Benchmark for C8H8O2S2 (P-1)

Volume. Measurements give 10.90 Å³/atom (293 K, diffraction). Calculations give 10.59 Å³/atom with HSE06+D3, 10.13 Å³/atom with r2SCAN+D3(BJ), 10.17 Å³/atom with rVV10 and 10.02 Å³/atom with r2SCAN+rVV10.